{"compound": "SiGe", "space_group": "Pmm2", "system": "+1.5% biaxial strain in the (001) plane", "method": "GFN1-xTB (tight binding)", "volume [Å^3/atom]": 23.4}
{"compound": "Sc2AlN3", "space_group": "Immm", "system": "-0.5% biaxial strain in the (001) plane", "method": "PET-OMat-S (machine-learned potential)", "volume [Å^3/atom]": 10.5}
{"compound": "TiWN", "space_group": "P4/nmm", "method": "PET-OMAD-S (machine-learned potential)", "volume [Å^3/atom]": 11.8}
{"compound": "Sr2TiRuO6", "space_group": "I4/m", "system": "+0.8% biaxial strain in the (001) plane", "method": "SevenNet-0 (machine-learned potential)", "volume [Å^3/atom]": 12.5}
{"compound": "As2Pb2O7", "space_group": "Fd-3m", "method": "MACE-MPA-0 (machine-learned potential)", "volume [Å^3/atom]": 13.1}
{"compound": "PtCu6Al", "space_group": "R-3m", "method": "EAM (force field)", "volume [Å^3/atom]": 12.6}
{"compound": "ilmenite NiTiO3", "space_group": "R-3", "system": "-1.2% biaxial strain in the (0001) plane", "measured": "unstrained NiTiO3 (R-3): volume 10.08 Å³/atom (diffraction)", "method": "DFT (PBE)", "volume [Å^3/atom]": 10.1}
{"compound": "2H-Ge", "measured": "Ge (Fd-3m): volume 22.63 Å³/atom (298 K, diffraction)", "method": "PET-MAD-S 1.6 (machine-learned potential)", "volume [Å^3/atom]": 23.0}